Computed values

(I2)(AsF6) (space group C2/m); r2SCAN+rVV10; gap slope with pressure -42.8 meV/GPa; computed gap slope with log volume 0.68 eV; computed least direct gap slope with log volume 0.33 eV; hydrostatic bulk modulus 15.9 GPa
CaLaAgS3 (space group Cmcm); DFT (r2SCAN); gap slope with pressure -18.0 meV/GPa; computed gap slope with log volume 0.88 eV; computed least direct gap slope with log volume 0.30 eV; hydrostatic bulk modulus 48.7 GPa
PdPtS2 (space group Pmmm); DFT (r2SCAN); gap slope with pressure 12.6 meV/GPa; computed gap slope with log volume -1.47 eV; hydrostatic bulk modulus 117 GPa
C6H8CoO4 (space group C2/c); r2SCAN+rVV10; gap slope with pressure -61.0 meV/GPa; computed gap slope with log volume 2.00 eV; computed least direct gap slope with log volume 2.00 eV; log moment slope with log volume -0.01; hydrostatic bulk modulus 32.9 GPa
Ca8In2SiN4 (space group Ibam); DFT (r2SCAN); gap slope with pressure 26.4 meV/GPa; computed gap slope with log volume -1.25 eV; computed least direct gap slope with log volume -0.08 eV; hydrostatic bulk modulus 47.2 GPa
C9H9NO2S (space group P-1); r2SCAN+rVV10; gap slope with pressure -180 meV/GPa; computed gap slope with log volume 2.04 eV; computed least direct gap slope with log volume 1.94 eV; hydrostatic bulk modulus 11.3 GPa
La2Ti2SiO9 (space group C2/m); DFT (r2SCAN); gap slope with pressure 6.0 meV/GPa; computed gap slope with log volume -0.83 eV; computed least direct gap slope with log volume -0.87 eV; hydrostatic bulk modulus 139 GPa
Ba5Te4Se (space group Immm); r2SCAN+rVV10; gap slope with pressure -57.8 meV/GPa; computed gap slope with log volume 1.94 eV; computed least direct gap slope with log volume 1.97 eV; hydrostatic bulk modulus 33.6 GPa
spinel tin(IV) nitride (space group Fd-3m); DFT (r2SCAN); gap slope with pressure 52.5 meV/GPa; computed gap slope with log volume -9.85 eV; computed least direct gap slope with log volume -9.85 eV; hydrostatic bulk modulus 188 GPa; vs expt.: bulk modulus 158 GPa (powder, high-pressure X-ray diffraction in argon)
Ti2VO3(PO4) (space group P1); r2SCAN+U; gap slope with pressure -7.2 meV/GPa; computed gap slope with log volume 0.93 eV; computed least direct gap slope with log volume 0.98 eV; log moment slope with log volume 0.10; hydrostatic bulk modulus 130 GPa
C10H8Cl2O3 (space group Cc); r2SCAN+rVV10; gap slope with pressure -175 meV/GPa; computed gap slope with log volume 2.25 eV; computed least direct gap slope with log volume 0.81 eV; hydrostatic bulk modulus 12.9 GPa
NbPtGa (space group F-43m); DFT (r2SCAN); gap slope with pressure 0.4 meV/GPa; computed gap slope with log volume -0.06 eV; computed least direct gap slope with log volume -0.14 eV; hydrostatic bulk modulus 182 GPa
LaGaOS2 (space group Pca2_1); DFT (r2SCAN); gap slope with pressure -79.4 meV/GPa; computed gap slope with log volume 4.78 eV; computed least direct gap slope with log volume 4.78 eV; hydrostatic bulk modulus 60.1 GPa
MgZnS2 (space group Pmc21); DFT (r2SCAN); gap slope with pressure 62.1 meV/GPa; computed gap slope with log volume -4.23 eV; computed least direct gap slope with log volume -4.23 eV; hydrostatic bulk modulus 68.1 GPa
La4Cu4O4SeS3 (space group P4mm); DFT (r2SCAN); gap slope with pressure -7.9 meV/GPa; computed gap slope with log volume 0.68 eV; hydrostatic bulk modulus 86.1 GPa
Na2Ge3P3 (space group C2/m); DFT (r2SCAN); gap slope with pressure -25.8 meV/GPa; computed gap slope with log volume 0.80 eV; computed least direct gap slope with log volume 0.96 eV; hydrostatic bulk modulus 31.0 GPa
MgFeV(P2O7)2 (space group P1); r2SCAN+U; gap slope with pressure -23.5 meV/GPa; computed gap slope with log volume 1.41 eV; computed least direct gap slope with log volume 0.89 eV; log moment slope with log volume 0.05; hydrostatic bulk modulus 60.1 GPa
Sr2AgIrO6 (space group P-1); DFT (r2SCAN); gap slope with pressure -5.6 meV/GPa; computed gap slope with log volume 0.52 eV; computed least direct gap slope with log volume -0.13 eV; log moment slope with log volume 0.33; hydrostatic bulk modulus 92.4 GPa
C2H5LiS (lithium ethanethiolate) (space group P2_1/c); r2SCAN+rVV10; gap slope with pressure 27.5 meV/GPa; computed gap slope with log volume -0.28 eV; computed least direct gap slope with log volume -1.60 eV; hydrostatic bulk modulus 10.1 GPa
Ba2SrO3 (space group P-3m1); DFT (r2SCAN); gap slope with pressure -36.9 meV/GPa; computed gap slope with log volume 2.97 eV; computed least direct gap slope with log volume 2.97 eV; hydrostatic bulk modulus 80.5 GPa
Nb2Se9 (space group C2/c); r2SCAN+rVV10; gap slope with pressure -97.3 meV/GPa; computed gap slope with log volume 1.77 eV; computed least direct gap slope with log volume 1.83 eV; hydrostatic bulk modulus 18.2 GPa
C5H5CoN5O3 (space group P-1); r2SCAN+rVV10; gap slope with pressure -10.8 meV/GPa; computed gap slope with log volume 0.24 eV; computed least direct gap slope with log volume 0.29 eV; log moment slope with log volume -0.02; hydrostatic bulk modulus 21.8 GPa
MnSiPO (space group Pmc21); DFT (r2SCAN); gap slope with pressure -18.4 meV/GPa; computed gap slope with log volume 1.11 eV; computed least direct gap slope with log volume 2.34 eV; log moment slope with log volume 0.39; hydrostatic bulk modulus 60.4 GPa
anapaite (Ca2Fe(PO4)2·4H2O); r2SCAN+U; gap slope with pressure -15.2 meV/GPa; computed gap slope with log volume 1.07 eV; computed least direct gap slope with log volume 1.10 eV; log moment slope with log volume 0.00; hydrostatic bulk modulus 70.4 GPa